Formula & Symmetry & System & Theory & Remark & Result & observed \\
\hline
Pd5Hg & P4/mmm & - & DFT-r2SCAN & doubtful & DOS within ~0.2 eV of E_F 1.208 states/eV per atom & - \\
LaCoAs & I4_1md, No. 109 & - & HISS & - & DOS within ~0.2 eV of E_F 0.384 states/eV per atom & - \\
rhombohedral LaCuO3 & - & -2% uniaxial deformation along [0001] & DFT-PBEsol & - & DOS within ~0.2 eV of E_F 0.272 states/eV per atom; strain energy 3.003 meV atom⁻¹; uniaxial tensile stress (negative in compression) -4.042 GPa & - \\
rock-salt HgS & - & - & MGGAC & - & DOS within ~0.2 eV of E_F 0.330 states/eV per atom; average v_F 4.031 10⁵ m/s & - \\
IrIn4 & Im-3m, No. 229 & - & DFT-PBEsol & doubtful & DOS within ~0.2 eV of E_F 0.824 states/eV per atom & - \\
Ba2Pt4GeSb3 & P-4m2, No. 115 & (110)-plane biaxial strain: +1.6% & DFT-PBEsol & doubtful & DOS within ~0.2 eV of E_F 0.577 states/eV per atom & - \\
MnCo4Al5 & P4/mmm, No. 123 & - & OFR2 & - & DOS within ~0.2 eV of E_F 0.423 states/eV per atom; electron spin polarization in an energy window around E_F -24.30 %; max. atomic spin moment m_s 2.101 μB & - \\
ErP & Fm-3m, No. 225 & (110)-plane biaxial strain: +2.4% & WC & not the ground state; doubtful: the run may have ended in a false, metastable or unconverged electronic or spin state & DOS within ~0.2 eV of E_F 8.460 states/eV per atom; average v_F 0.353 10⁵ m/s; electron spin polarization in an energy window around E_F -95.98 %; max. atomic spin moment m_s 2.666 μB & unstrained ErP (Fm-3m): ordered moment = 5.7 μB (powder, for Er, neutron diffraction) \\
Mn2SnPb3 & Fmm2, No. 42 & - & v2-sregTM & - & DOS within ~0.2 eV of E_F 0.714 states/eV per atom; electron spin polarization in an energy window around E_F -14.84 %; max. atomic spin moment m_s 3.094 μB & - \\
Mn8Ge & I4/mmm, No. 139 & - & WC & - & DOS within ~0.2 eV of E_F 1.192 states/eV per atom & - \\
RhPdP & P4/nmm, No. 129 & using the RhPdAs cell parameters & r²SCAN+rVV10 & - & DOS within ~0.2 eV of E_F 0.181 states/eV per atom & - \\
Co2PtNi3 & P3m1, No. 156 & - & PBEsol+SOC & - & DOS within ~0.2 eV of E_F 1.256 states/eV per atom; max. atomic spin moment m_s 1.762 μB; largest magnitude of the atomic orbital moment μ_L 0.087 μB & - \\
Ti & Pm-3n, No. 223 & - & DFT-HSE06 & - & DOS within ~0.2 eV of E_F 0.498 states/eV per atom; electron spin polarization in an energy window around E_F -54.32 %; G_VRH 29.72 GPa; Young's modulus E in the Hill approximation 81.19 GPa; C11 198.2 GPa; C12 52.39 GPa & Ti (P63/mmc): shear modulus = 43.99 GPa (polycrystal, 293 K, resonant ultrasound spectroscopy); Ti (α, hcp, P63/mmc): Young's modulus = 116 GPa (annealed) \\
Fe4Co4PtNi & Amm2, No. 38 & at 15 GPa & v2-sregTM & - & DOS within ~0.2 eV of E_F 0.886 states/eV per atom; electron spin polarization in an energy window around E_F -31.87 %; max. atomic spin moment m_s 2.618 μB & - \\
MgCdCo2Ni2In2 & P-4m2, No. 115 & at 4 GPa & DFT (LDA) & - & DOS within ~0.2 eV of E_F 0.522 states/eV per atom; max. atomic spin moment m_s 0.000 μB; electron spin polarization in an energy window around E_F 7.03 % & - \\
Lu2ZnSi2 & Immm, No. 71 & - & BLYP & - & DOS within ~0.2 eV of E_F 0.616 states/eV per atom & - \\
Ga4N3P & R3m, No. 160 & - & DFT-r2SCAN & - & DOS within ~0.2 eV of E_F 0.049 states/eV per atom & - \\
MgSe2 & C2/c & - & DFT-PBEsol & - & DOS within ~0.2 eV of E_F 0.065 states/eV per atom; G_VRH 15.03 GPa; Young's modulus E in the Hill approximation 40.39 GPa; Poisson's ratio ν_H in the Hill approximation 0.344; longitudinal wave velocity of the polycrystalline aggregate 3.886 km s⁻¹; speed of sound (shear waves, polycrystal) 1.896 km s⁻¹ & - \\
MoN & P63/mmc & +0.8% uniaxial strain along [1-100] & r²SCAN+SOC & - & DOS within ~0.2 eV of E_F 0.361 states/eV per atom; strain energy 1.035 meV atom⁻¹; uniaxial tensile stress (negative in compression) 4.195 GPa & - \\
ScTi2InN & P4/mmm, No. 123 & - & DFT-r2SCAN & - & DOS within ~0.2 eV of E_F 0.882 states/eV per atom; G_VRH 60.84 GPa; Young's modulus E in the Hill approximation 159.9 GPa; C11 210.2 GPa; C12 153.2 GPa; C13 85.51 GPa & - \\
Pd4Ag3Al & I4/mmm, No. 139 & using the Pd4Zn3Al cell parameters & N12 & - & DOS within ~0.2 eV of E_F 0.238 states/eV per atom & - \\
Hf3SSe2Te3 & P3m1, No. 156 & +1.6% biaxial (0001) strain at constant perpendicular cell length & r²SCAN+rVV10 & - & DOS within ~0.2 eV of E_F 0.154 states/eV per atom; strain energy 4.692 meV atom⁻¹; mean biaxial stress (tension positive) 1.870 GPa & - \\
Pd5Ag & C2/m, No. 12 & (001)-plane biaxial strain: -2% & DFT-r2SCAN & - & DOS within ~0.2 eV of E_F 1.542 states/eV per atom; mean biaxial stress (tension positive) -6.368 GPa & - \\
Y2Hg2In & P4/mbm, No. 127 & - & v2-sregTM & - & DOS within ~0.2 eV of E_F 0.618 states/eV per atom & - \\
FeInPb & Ima2, No. 46 & - & DFT-PBEsol & - & DOS within ~0.2 eV of E_F 0.868 states/eV per atom; electron spin polarization in an energy window around E_F -49.59 %; max. atomic spin moment m_s 2.189 μB & - \\
1T-NbSe2 & - & -1.2% uniaxial deformation along [11-20] & DFT (LDA) & - & DOS within ~0.2 eV of E_F 0.528 states/eV per atom; average v_F 5.331 10⁵ m/s; strain energy 1.420 meV atom⁻¹; uniaxial tensile stress (negative in compression) -1.834 GPa & - \\
InPd6Te & P4/mmm, No. 123 & -1% uniaxial deformation along [110] & DFT-HSE06 & - & DOS within ~0.2 eV of E_F 0.310 states/eV per atom; strain energy 0.797 meV atom⁻¹; uniaxial tensile stress (negative in compression) -1.512 GPa & - \\
HfTa7 & P4/mmm, No. 123 & - & DFT-r2SCAN & - & DOS within ~0.2 eV of E_F 1.364 states/eV per atom & - \\
CrCo4Ga3 & P4/mmm, No. 123 & - & DFT-PBEsol & - & DOS within ~0.2 eV of E_F 0.660 states/eV per atom; electron spin polarization in an energy window around E_F 62.04 %; G_VRH 75.70 GPa; Young's modulus E in the Hill approximation 202.6 GPa; C11 269.2 GPa; C12 164.9 GPa & - \\
Sr2LiAgIn4Si2 & Amm2, No. 38 & - & TM & - & DOS within ~0.2 eV of E_F 0.232 states/eV per atom & - \\
PdAu2Zn5 & I4/mmm, No. 139 & at 8 GPa & OFR2 & - & DOS within ~0.2 eV of E_F 0.210 states/eV per atom & - \\
Ga & Pm-3n, No. 223 & - & rVV10 & doubtful: differences from other cells or methods may come from unequal k-meshes, smearings or other settings & DOS within ~0.2 eV of E_F 0.394 states/eV per atom & - \\